Computed values

Q: What does PBEsol give for the Y-Sc-Ag compound YSc3Ag4 (P4/mmm)?
A: The volume per atom is 20.3 Å^3/atom.

Q: What does SCAN+rVV10 give for Te2AsPI2 (Pm)?
A: The volume per atom is 30.9 Å^3/atom.

Q: What does optB88-vdW give for silver iron bromide (Ag2FeBr4) (Cmmm)?
A: The volume per atom is 26.0 Å^3/atom.

Task: estimate the SevenNet-l3i5 (machine-learned potential) result for CsRb2InBr3Cl (Pm).
Answer: volume per atom 42.3 Å^3/atom

Q: What does SCAN give for the Ti-Mn compound TiMn2 (I4/mmm)?
A: The volume per atom is 12.0 Å^3/atom.
Experiment gives TiMn2 (P63/mmc) a volume of 13.38 Å³/atom (diffraction).

Q: What does r2SCAN give for the Zr-Ru-Zn compound Zr3RuZn2 (P4/mmm)?
A: The volume per atom is 18.0 Å^3/atom.

Q: What does PET-OMAD-S (machine-learned potential) give for the Ti-Nb-Mo compound TiNb2Mo (Fm-3m)?
A: The volume per atom is 16.4 Å^3/atom.

Task: estimate the SevenNet-l3i5+D3(BJ) (machine-learned potential) result for Ge2SSe3 (Cm) (-3.6% biaxial strain in the (001) plane).
Answer: volume per atom 25.4 Å^3/atom

Task: estimate the PET-OMat-S (machine-learned potential) result for the Cu-Sn compound CuSn (P2_1/m).
Answer: volume per atom 18.9 Å^3/atom
In the lab, CuSn (P63/mmc) shows a volume of 19.33 Å³/atom (diffraction).

Task: estimate the r2SCAN result for Zn3S2Te (I-4m2) (-1% uniaxial strain along [001]).
Answer: volume per atom 22.3 Å^3/atom

Task: estimate the PBEsol result for indium tin bismuth antimonide (In4Sn4Bi3Sb) (P-43m).
Answer: volume per atom 32.3 Å^3/atom

Task: estimate the r2SCAN result for W3SiGe5 (C2).
Answer: volume per atom 14.8 Å^3/atom